Q: What does PBEsol give for orthorhombic TaRuRhCo (space group No. 47)?
A: The density of states within about 0.2 eV of the Fermi energy is 0.908 states/eV per atom and the average v_F is 3.834 10⁵ m/s.

Q: What does PBE give for monoclinic Zr2NiP (space group No. 11) (+0.8% biaxial strain in the (001) plane)?
A: The density of states within about 0.2 eV of the Fermi energy is 0.765 states/eV per atom, the strain energy per atom is 1.869 meV atom⁻¹ and the ⟨σ_∥⟩ (tension positive) is 2.151 GPa.

Task: estimate the PBE result for AlB2-type CaSi2.
Answer: density of states within about 0.2 eV of the Fermi energy 0.546 states/eV per atom, second-order elastic constant C11 57.55 GPa, second-order elastic constant C12 107.2 GPa, second-order elastic constant C13 29.06 GPa, second-order elastic constant C33 83.63 GPa and second-order elastic constant C44 36.39 GPa

Q: What does PBE give for AuAg2In (space group Fm-3m)?
A: The density of states within about 0.2 eV of the Fermi energy is 0.280 states/eV per atom, the average v_F is 12.85 10⁵ m/s, the second-order elastic constant C11 is 79.42 GPa, the second-order elastic constant C12 is 91.20 GPa and the second-order elastic constant C44 is 43.57 GPa.

Task: estimate the optB86b-vdW result for tetragonal TiTaNb2N4 (space group No. 123) (at 1.5 GPa).
Answer: density of states within about 0.2 eV of the Fermi energy 0.474 states/eV per atom

Q: What does PBEsol give for HgZrH6 (space group R-3m)?
A: The density of states within about 0.2 eV of the Fermi energy is 0.202 states/eV per atom.

Task: estimate the PBEsol result for orthorhombic ZrPtGe2 (space group No. 31) (+2.4% biaxial strain in the (010) plane).
Answer: density of states within about 0.2 eV of the Fermi energy 0.402 states/eV per atom, strain energy per atom 11.43 meV atom⁻¹ and ⟨σ_∥⟩ (tension positive) 4.470 GPa

Task: estimate the PBEsol result for cubic Fe (space group No. 225) (+4.5% biaxial strain in the (110) plane, other dimensions held) (remark: doubtful).
Answer: density of states within about 0.2 eV of the Fermi energy 1.699 states/eV per atom, strain energy per atom 67.40 meV atom⁻¹ and ⟨σ_∥⟩ (tension positive) 17.92 GPa

Task: estimate the r2SCAN+D3(BJ) result for tetragonal Ti2CS2 (space group No. 139) (on the lattice of Hf2CS2) (remark: doubtful).
Answer: density of states within about 0.2 eV of the Fermi energy 0.244 states/eV per atom

Q: What does LDA+SOC give for rock-salt LaAs (remark: doubtful)?
A: The density of states within about 0.2 eV of the Fermi energy is 0.115 states/eV per atom.

Q: What does PBEsol give for hexagonal ZrMoN2 (space group No. 187)?
A: The density of states within about 0.2 eV of the Fermi energy is 0.262 states/eV per atom and the average v_F is 2.371 10⁵ m/s.

Task: estimate the r2SCAN result for trigonal Ru3Ir (space group No. 164) (-2% biaxial strain in the (11-20) plane).
Answer: density of states within about 0.2 eV of the Fermi energy 0.768 states/eV per atom, strain energy per atom 26.65 meV atom⁻¹ and ⟨σ_∥⟩ (tension positive) -15.65 GPa

Q: What does PBEsol give for AlB2-type HfB2 (space group P6/mmm)?
A: The density of states within about 0.2 eV of the Fermi energy is 0.100 states/eV per atom, the polycrystalline shear modulus in the Voigt-Reuss-Hill approximation is 257.3 GPa, the polycrystalline Young's modulus (Hill) is 583.7 GPa, the second-order elastic constant C11 is 626.6 GPa, the second-order elastic constant C12 is 66.96 GPa and the second-order elastic constant C13 is 134.0 GPa.
As measured, HfB2 (P6/mmm) has a shear modulus of 223 GPa (ceramic) and a Young's modulus of 500 GPa (polycrystal).

Task: estimate the SCAN result for tetragonal Pb2TiTaO6 (space group No. 123) (-0.8% uniaxial strain along [110]).
Answer: density of states within about 0.2 eV of the Fermi energy 0.273 states/eV per atom and electron spin polarization in an energy window around E_F 50.63 %

Task: estimate the LDA result for monoclinic TaNbN (space group No. 8) (-1.6% biaxial strain in the (001) plane).
Answer: density of states within about 0.2 eV of the Fermi energy 0.361 states/eV per atom

Task: estimate the PBEsol result for PdNi3Ge2Si2 (space group Pm).
Answer: density of states within about 0.2 eV of the Fermi energy 0.305 states/eV per atom

Task: estimate the PBE result for Hf3P2S3 (space group P-62m) (+3.6% uniaxial strain along [11-20], other dimensions held).
Answer: density of states within about 0.2 eV of the Fermi energy 0.135 states/eV per atom

Q: What does LDA give for orthorhombic Fe4Co3Ni (space group No. 65) (-1.5% biaxial strain in the (001) plane)?
A: The density of states within about 0.2 eV of the Fermi energy is 0.963 states/eV per atom, the electron spin polarization in an energy window around E_F is -60.27 %, the highest spin magnetic moment among all atomic sites is 2.612 μB, the strain energy per atom is 6.271 meV atom⁻¹ and the ⟨σ_∥⟩ (tension positive) is -6.191 GPa.

Q: What does PBEsol give for ThCr2Si2-type LaPd2As2?
A: The density of states within about 0.2 eV of the Fermi energy is 0.339 states/eV per atom.

Task: estimate the LDA result for orthorhombic Nb2CSi (space group No. 59).
Answer: density of states within about 0.2 eV of the Fermi energy 0.598 states/eV per atom

Task: estimate the r2SCAN result for monoclinic Ni3In2Sb2 (space group No. 8) (-1.5% biaxial strain in the (010) plane).
Answer: density of states within about 0.2 eV of the Fermi energy 0.448 states/eV per atom

Q: What does r2SCAN give for orthorhombic CoNi2Si6 (space group No. 71)?
A: The density of states within about 0.2 eV of the Fermi energy is 0.126 states/eV per atom.

Q: What does LDA give for trigonal InB3N2P2 (space group No. 156)?
A: The density of states within about 0.2 eV of the Fermi energy is 0.282 states/eV per atom.

Q: What does PBEsol give for tetragonal Fe3Co3Cd2C2 (space group No. 99)?
A: The density of states within about 0.2 eV of the Fermi energy is 0.848 states/eV per atom, the electron spin polarization in an energy window around E_F is -61.55 % and the highest spin magnetic moment among all atomic sites is 1.567 μB.